Computed values

Crystal, Space group, System, experiment, Method, Remark, Theoretical band gap [eV]
ordered Pt3Al0.5In0.5, "P4/mmm, No. 123", P4/mmm atomic arrangement with 67% mixed pairs, -, HSE06, -, 0.00
Freon 13, "Cmc2_1, No. 36", external pressure of 4.5 GPa, -, LDA, -, 6.55
Pb3 S2 Se2 Sn1, "Pmm2, No. 25", "uniaxial strain ∥ [100]: +1.5%, transverse dimensions constant", -, PBEsol, -, 0.00
As1 B2 Sb1, "Cm, No. 8", Cm atomic arrangement with 44% mixed pairs, -, LDA, -, 0.69
C2 Si1 Ti1, "P6_3mc, No. 186", "uniaxial strain ∥ [11-20]: +1.5%, transverse dimensions constant", -, mBJ, -, 1.76
ordered Sn0.1Ge0.3Si0.6, "I-4m2, No. 119", -, -, HSEsol, -, 0.79
Cs2CeI6, Fm-3m, -, -, PBEsol, -, 0.81
NiAs-type NbS, P63/mmc, +1.5% uniaxial strain along [1-100], -, LAK, -, 0.00
C14H18Br2N2Pd, P-1, at 6 GPa, -, HSE06+D3(BJ), -, 3.84
Pb4 S5 Zn1, "R-3m, No. 166", -, -, HSE06, -, 0.64
lead hafnium oxide, "Ima2, No. 46", applied [001]–[010] shear of +4.5%, "unstrained PbHfO3 (perovskite, Pbam): band gap 3.4 eV (optical measurement)", HSE06, -, 3.13
Cs3 F6 In1, "I4/mmm, No. 139", -, -, DD-RSH-CAM, -, 10.39
Ag1 La5 S8, "I-4, No. 82", "(100) biaxial strain, ε∥ = +1.6%, ε⊥ = 0", -, PBEsol, -, 1.45
orthorhombic barium silicide, -, external pressure of 2 GPa, BaSi2 (Pnma) at ambient pressure: band gap 1.24 eV (diffuse reflectance), HSE06, -, 1.26
Al1 Au4 Ga3 Zr4, "P-43m, No. 215", -, -, r²SCAN, -, 0.82
δ-MoN, P63mc, -, "band gap 0 eV (a metal, no gap)", HSE12s+SOC, -, 0.00
K2 O4 P1 Tl1, "Imm2, No. 44", -, -, QSGW, -, 7.07
Al1 Ga1 S1 Se1 Te1, "P1, No. 1", P1 atomic arrangement with 71% mixed pairs, -, M06, -, 3.54
Ag1 As1 N1 P1, "I2_12_12_1, No. 24", -, -, HSE06, -, 0.00
RhNi6Cu5, Immm, -, -, PBEsol, -, 0.00
Ba1 Sb1, "P-62m, No. 189", -, -, HSE06, -, 0.71
Y2GeBr2, P-3m1, -, -, rev-vdW-DF2, doubtful: the gap is so narrow that the bands may be crossed or inverted, 0.06
SnMg5Se4Te2, P3m1, -, -, rSCAN, -, 1.24
C3H6MoN2O6, "P2_1/m, No. 11", external pressure of 1.5 GPa, -, evGW0@r2SCAN, -, 5.96
BaPt3Si, P4/nmm, -, -, r2SCAN+rVV10, -, 0.00
zinc gallium sulfide, "P-3m1, No. 164", -, -, HSE06+D3, -, 1.63
Zr2WAg, P4/mmm, -, -, HSE06, -, 0.00
Ag7In, Pmmm, on the lattice of Ag7Al, -, HSE06, -, 0.00
Ag1 Ba2 O4 Y1, "P4/mmm, No. 123", -, -, HSEsol, -, 3.18
F6 Fe1 Ga1 In1, "C2, No. 5", 90° spin-spiral state, -, r²SCAN, -, 1.22
Co1 Na2 Se2, "Ibam, No. 72", parallel spin alignment, -, LDA, -, 0.00
Hf1 Mg3 Pd6 Ti2, "Cmmm, No. 65", -, -, HSE06, -, 0.00